Computed values

Within r2SCAN, the Fe-Pt compound FePt (R3̄m) is found to have a modulus of rigidity of 83 GPa and a Young modulus of 222 GPa. In the lab, FePt (P4/mmm) shows a shear modulus of 90.5 GPa (293 K, electromagnetic acoustic resonance) and a Young's modulus of 237.2 GPa (293 K, electromagnetic acoustic resonance).

sodium manganese oxide (Na₂MnO₃) (C2/m) was studied in r2SCAN+U, where its magnetic moment per atom equals 0.00 Bohr magnetons per atom.

Within PBEsol against the same mixture relaxed again, the Ca-Ag compound Ca₃Ag₅ (P6̄2m) (compare: mixture) is found to have an E(compound) − E(competing-phase mixture) in PBEsol of 23 meV/atom.

hafnium telluride (HfTe) (P4/nmm) was studied in r2SCAN+rVV10, where its density ρ equals 10.27 g cm⁻³, its decomposition energy ΔEd (compound minus competing phases) equals 12 meV/atom, its cohesive energy Ec equals 5.40 eV per atom and its N(EF) equals 0.56 per eV per atom.